[PET-OMat-S (machine-learned potential)] SiC (R-3m): isotropic shear modulus μ (Hill approximation) = 194.8 GPa, isotropic Young's modulus in the Voigt–Reuss–Hill (VRH) scheme = 424.5 GPa, single-crystal elastic constant C11 = 494.6 GPa, single-crystal elastic constant C12 = 97.87 GPa, single-crystal elastic constant C13 = -81.38 GPa, single-crystal elastic constant C33 = 691.9 GPa [experimental value: SiC (hexagonal (α), P63mc): shear modulus 168.3 GPa (293 K); SiC (phase not stated): Young's modulus 410 GPa (ceramic, sintered)]
[r2SCAN] ordered Ge0.5Si0.5O2 (F-43m): isotropic shear modulus μ (Hill approximation) = 42.46 GPa, isotropic Young's modulus in the Voigt–Reuss–Hill (VRH) scheme = 116.0 GPa, single-crystal elastic constant C11 = 173.6 GPa, single-crystal elastic constant C12 = 129.1 GPa, single-crystal elastic constant C44 = 65.33 GPa
[PBEsol] Sn3SSeTe (P3m1): isotropic shear modulus μ (Hill approximation) = 31.59 GPa, isotropic Young's modulus in the Voigt–Reuss–Hill (VRH) scheme = 79.35 GPa, single-crystal elastic constant C11 = 95.67 GPa, single-crystal elastic constant C12 = 28.18 GPa, single-crystal elastic constant C13 = 41.44 GPa, single-crystal elastic constant C33 = 74.88 GPa
[PBE] wurtzite GaP: isotropic shear modulus μ (Hill approximation) = 50.55 GPa, isotropic Young's modulus in the Voigt–Reuss–Hill (VRH) scheme = 124.0 GPa, single-crystal elastic constant C11 = 149.3 GPa, single-crystal elastic constant C12 = 45.85 GPa, single-crystal elastic constant C13 = 29.37 GPa [experimental value: GaP (F-43m): shear modulus 56 GPa (polycrystal, 298 K), Young's modulus 140 GPa]
[MACE-MPA-0 (machine-learned potential)] KLaZr2O6 (Fm-3m): isotropic shear modulus μ (Hill approximation) = 84.47 GPa, isotropic Young's modulus in the Voigt–Reuss–Hill (VRH) scheme = 216.2 GPa, single-crystal elastic constant C11 = 325.8 GPa, single-crystal elastic constant C12 = 82.53 GPa, single-crystal elastic constant C44 = 65.94 GPa, ν_H = 0.280
[GFN1-xTB (tight binding)] fcc Ti: isotropic shear modulus μ (Hill approximation) = 63.12 GPa, isotropic Young's modulus in the Voigt–Reuss–Hill (VRH) scheme = 166.7 GPa, single-crystal elastic constant C11 = 226.4 GPa, single-crystal elastic constant C12 = 119.3 GPa, single-crystal elastic constant C44 = 70.44 GPa, ν_H = 0.321 [experimental value: Ti (P63/mmc): shear modulus 44.8 GPa (polycrystal, 298 K), Young's modulus 106 GPa (tensile), Poisson's ratio 0.31 (polycrystal, 298 K, typical value, isotropic)]
[rigid-ion Morse (force field)] MgZn6O7 (C2/m): isotropic shear modulus μ (Hill approximation) = 111.8 GPa, isotropic Young's modulus in the Voigt–Reuss–Hill (VRH) scheme = 279.6 GPa, ν_H = 0.251, aggregate compressional wave velocity V_P = 6.993 km s⁻¹, transverse acoustic velocity v_T in polycrystalline form = 4.032 km s⁻¹, elastic Debye temperature θ_D = 638.0 K
[PET-OMat-S (machine-learned potential)] HfCrN2 (P4/mmm): isotropic shear modulus μ (Hill approximation) = 127.5 GPa, isotropic Young's modulus in the Voigt–Reuss–Hill (VRH) scheme = 320.3 GPa, single-crystal elastic constant C11 = 399.5 GPa, single-crystal elastic constant C12 = 147.5 GPa, single-crystal elastic constant C13 = 105.2 GPa, single-crystal elastic constant C33 = 456.9 GPa
[MACE-MPA-0 (machine-learned potential)] Zr2VN3 (C2/m): isotropic shear modulus μ (Hill approximation) = 110.2 GPa, isotropic Young's modulus in the Voigt–Reuss–Hill (VRH) scheme = 286.4 GPa, ν_H = 0.299, aggregate compressional wave velocity V_P = 7.575 km s⁻¹, transverse acoustic velocity v_T in polycrystalline form = 4.056 km s⁻¹, elastic Debye temperature θ_D = 599.6 K
[MACE-MPA-0 (machine-learned potential)] WNbO4 (Cmmm) (remark: doubtful: it relaxed to a cell whose proportions differ from the given one's by over 8%): isotropic shear modulus μ (Hill approximation) = 45.09 GPa, isotropic Young's modulus in the Voigt–Reuss–Hill (VRH) scheme = 122.9 GPa, ν_H = 0.362, aggregate compressional wave velocity V_P = 5.289 km s⁻¹, transverse acoustic velocity v_T in polycrystalline form = 2.456 km s⁻¹, elastic Debye temperature θ_D = 353.8 K
[PET-OMat-S (machine-learned potential)] Ruddlesden-Popper Sr2ZrO4 (I4/mmm), at 4 GPa: isotropic shear modulus μ (Hill approximation) = 72.70 GPa, isotropic Young's modulus in the Voigt–Reuss–Hill (VRH) scheme = 185.0 GPa, single-crystal elastic constant C11 = 272.9 GPa, single-crystal elastic constant C12 = 53.15 GPa, single-crystal elastic constant C13 = 79.34 GPa, single-crystal elastic constant C33 = 248.5 GPa
[r2SCAN] KMgBiH6 (P3m1): isotropic shear modulus μ (Hill approximation) = 6.69 GPa, isotropic Young's modulus in the Voigt–Reuss–Hill (VRH) scheme = 16.45 GPa, single-crystal elastic constant C11 = 19.48 GPa, single-crystal elastic constant C12 = 5.19 GPa, single-crystal elastic constant C13 = 4.70 GPa
[PBEsol] beta-Si3N4, started as P63/m: isotropic shear modulus μ (Hill approximation) = 118.2 GPa, isotropic Young's modulus in the Voigt–Reuss–Hill (VRH) scheme = 305.1 GPa, single-crystal elastic constant C11 = 409.7 GPa, single-crystal elastic constant C12 = 191.6 GPa, single-crystal elastic constant C13 = 113.2 GPa [experimental value: shear modulus 123 GPa (β), Young's modulus 310 GPa (ceramic, hot-pressed, Si3N4 > 95%), C11 433 GPa (single crystal, Brillouin scattering), C12 195 GPa (single crystal, Brillouin scattering), C13 127 GPa (β, single crystal)]
[PBE+D3(BJ)] PtSSe (P2_1/m): isotropic shear modulus μ (Hill approximation) = 44.48 GPa, isotropic Young's modulus in the Voigt–Reuss–Hill (VRH) scheme = 108.2 GPa, ν_H = 0.217
[PET-MAD-S 1.6 (machine-learned potential)] ordered Mg0.5Cd0.5Se (R-3m): isotropic shear modulus μ (Hill approximation) = 36.12 GPa, isotropic Young's modulus in the Voigt–Reuss–Hill (VRH) scheme = 91.35 GPa, single-crystal elastic constant C11 = 114.7 GPa, single-crystal elastic constant C12 = 37.94 GPa, single-crystal elastic constant C13 = 40.51 GPa, single-crystal elastic constant C33 = 114.2 GPa
[LDA] VIrSi (F-43m): isotropic shear modulus μ (Hill approximation) = 80.93 GPa, isotropic Young's modulus in the Voigt–Reuss–Hill (VRH) scheme = 216.8 GPa, single-crystal elastic constant C11 = 306.1 GPa, single-crystal elastic constant C12 = 185.2 GPa, single-crystal elastic constant C44 = 98.41 GPa, ν_H = 0.340